Simulation summary

PBEsol predicts that monoclinic ordered TiSi0.75Ge0.25 (P2/m) (uniaxial strain ∥ [001]: -0.8%) has a first-shell Ge bond distance (max.) of 2.963 Å and an avg. transverse strain εT of 0.304 %. SevenNet-0 (machine-learned potential) predicts that trigonal ordered W0.5Mo0.5N (P-3m1) has an atomic volume of 10.3 Å3/atom. PBEsol gives a sheet of ordered HfPtSe1.5S2.5 (biaxial strain ε∥ = +3%) a CBM depth below vacuum of 4.72 eV. PBEsol+U gives ScCu2GaO4 (P-3m1) (+1.5% biaxial strain in the (0001) plane) an electron band mass of 0.42 m_0. PBEsol gives tetragonal potassium zinc hydride (K3ZnH5) (I4/mcm) an atomic volume of 16.5 Å3/atom. In the lab, K3ZnH5 (I4/mcm) shows a volume of 17.83 Å³/atom (diffraction). LDA gives trigonal magnesium mercury zinc telluride (MgHgZnTe3) (P3m1) ((0001) plane strained biaxially by -1.5%) an atomic volume of 30.1 Å3/atom. PBE+D3(BJ) gives tetragonal zirconium palladium aluminum chloride (Zr2Pd3AlCl2) (I-4m2) a density ρ of 6.249 g/cm3, a mean nearest-neighbour distance of 2.588 Å, a cell parameter a of 3.487 Å, a lattice parameter c of 26.21 Å and a mean Zr-site bond distance (CN = 6) of 2.691 Å. PET-OMAD-S (machine-learned potential) predicts that cubic KSrHfBiO6 (F-43m) ((001) plane strained biaxially by +1.5%) has a strain energy per atom of 6.293 meV atom⁻¹ and an average in-plane stress (tensile positive) of 4.664 GPa. PET-OMat-S (machine-learned potential) gives Fe5Co2PtNi2 (P4mm) an enthalpy of formation of -0.05 eV per atom. PBEsol predicts that hexagonal yttrium phosphide (YP) (P6_3/mmc) has an enthalpy of formation of -1.38 eV per atom. As measured, YP (NaCl type, Fm-3m) has a formation enthalpy of -73.7 kcal/mol. PBE gives InAl2BN4 (P3m1) a cell parameter a of 3.116 Å, a lattice parameter c of 10.23 Å, a density ρ of 4.545 g/cm3 and a mean nearest-neighbour distance of 1.802 Å. LDA gives α-SnO (P4/nmm) ((001)-plane biaxial strain: +1.5%, cell clamped out of plane) (remark: without LO-TO splitting) an ω_max(Γ) of 446 cm^-1. PBEsol gives Ge3N4 (P31c) (remark: without LO-TO splitting) an ω_max(Γ) of 876 cm^-1. In the lab, Ge3N4 (Fd-3m) shows a highest zone-centre phonon of 854 cm⁻¹ (polycrystal, Raman). PBE predicts that monoclinic Be-Ni-Cd-Al compound Be2NiCdAl2 (Pm) (pressurized to 12 GPa) has a cell parameter a of 5.118 Å, a unit cell dimension b of 5.194 Å, a lattice parameter c of 6.183 Å, a density ρ of 5.263 g/cm3, a mean nearest-neighbour distance of 2.240 Å and a mean Cd-site bond distance (CN = 12) of 2.731 Å. PET-OMAD-S+D3(BJ) (machine-learned potential) gives rhombohedral gallium aluminum arsenide (Ga3Al4As7) (R3m) (R3m chemical order, 29% hetero-pairs) (remark: without LO-TO splitting) an ω_max(Γ) of 383 cm^-1. PBE gives tetragonal Hf2Ge2TeO (P4mm) a density of states within about 0.2 eV of the Fermi energy of 0.153 states/eV per atom.